First-principles data

zinc-blende GaSb (space group F-43m), +0.75% biaxial strain in the (110) plane
functional: DFT-PBEsol
transverse wave speed c<sub>T</sub> in a polycrystalline solid: 2.352 km s⁻¹
elastic Debye temperature θ<sub>D</sub>: 253.4 K
observed: unstrained GaSb (F-43m): transverse speed of sound 2.52 km/s, Debye temperature 266 K (referred to 0 K)

GaScN<sub>2</sub> (space group P3m1), +1% biaxial strain in the (0001) plane
functional: DFT-PBEsol
transverse wave speed c<sub>T</sub> in a polycrystalline solid: 3.521 km s⁻¹
elastic Debye temperature θ<sub>D</sub>: 502.0 K

Be3ZnSe4 (space group P-43m)
functional: DFT (LDA)
transverse wave speed c<sub>T</sub> in a polycrystalline solid: 3.146 km s⁻¹
elastic Debye temperature θ<sub>D</sub>: 398.7 K

Cr3Si-type Mo<sub>3</sub>Si
functional: DFT-PBEsol
remark: doubtful
transverse wave speed c<sub>T</sub> in a polycrystalline solid: 3.911 km s⁻¹
elastic Debye temperature θ<sub>D</sub>: 533.2 K
observed: Debye temperature 560 K (polycrystal, calorimetric, low-temperature specific heat)